Computed values

Crystal; Space group; Case; Theory; Remark; Result; measured
Cd3Cu2MgO6 (cadmium copper magnesium oxide); P4mm, No. 99; -; LDA+U; -; calculated band gap 0.00 eV; -
Cu3Ga; Pm-3m; on the lattice of Ni3Ga; r2SCAN; -; lowest optical phonon at the zone centre (negative if imaginary) 191.8 cm⁻¹; -
BiCu2SbS4; P21/m, No. 11; -; PBE+D3(BJ); -; "lattice constant a 6.091 Å; lattice constant b 3.830 Å; lattice constant c 14.23 Å; density 5.863 g/cm³; mean distance to the nearest neighbour 2.346 Å; β of the conventional cell 90.13 °"; -
CoPd intermetallic; P3m1, No. 156; uniaxially strained by -2.4% along [0001]; PBE; -; net moment 1.09 μB per atom; unstrained CoPd (alloy, Fm-3m): saturation moment per atom = 1.165 μB (magnetic induction)
Hf3CN2; P-3m1; -; SCAN; -; energy of formation -1.73 eV per atom; -
MoWS2Se2; P3m1, No. 156; -; GFN1-xTB (tight binding); without LO-TO splitting; top optical phonon 419 cm⁻¹; -
TiNbSi4 (titanium niobium silicide); Amm2, No. 38; ε_biax = -1.5% in the (001) plane; PBE; -; volume 14.4 Å³ per atom; -
Pb2ZrTiO6; P4mm; -; GW (G0W0@PBE); -; calculated band gap 2.87 eV; -